r²SCAN+rVV10 run on CuBaSb₂ (space group P4/nmm, no. 129) finished: V/N = 29 Å3/atom
HSE06 run on PdTeS (space group Pca2₁, no. 29) finished: calculated smallest direct gap = 1.22 eV
an optimally tuned hybrid (PBE-based, with a spin-orbit correction) run on 3R-AlCuO₂ finished: calculated Eg^dir − Eg (optimally tuned hybrid) = 0.48 eV
r²SCAN+rVV10 with independent particles and HSE06's gap, at 589 nm run on Li₂S₂ (space group P6₃/mmc, no. 194) finished: optical birefringence at λ = 589 nm (provided ħω is below the direct bandgap) = 0.608, n at 589 nm (for ħω < direct Eg) = 2.40
r2SCAN run on LiNbO3-type ZnTiO3 (space group R3c) finished: electron effective mass = 3.06 m₀
r2SCAN run on Bi₂MgO₆Te (space group R3, no. 146) finished: static dielectric constant ε0 = 14
r2SCAN run on Ca₂SrI₆ (space group C2/m, no. 12) finished: ion-clamped dielectric constant (r²SCAN) = 3.42
r2SCAN run on BiAsO₄ (space group I4₁/amd, no. 141) finished: V/N = 14 Å3/atom [lab value: BiAsO4 (P21/c): volume 13.35 Å³/atom (diffraction)]